Calculated properties

crystal & symmetry & method & cell volume per atom [Å^3/atom] & experiment \\
\hline
LuCuOS & R-3m, No. 166 & r2SCAN & 15 & - \\
half-Heusler LiZnN & - & PET-OMat-S+D3(BJ) (machine-learned potential) & 10 & volume = 9.67 Å³/atom (diffraction) \\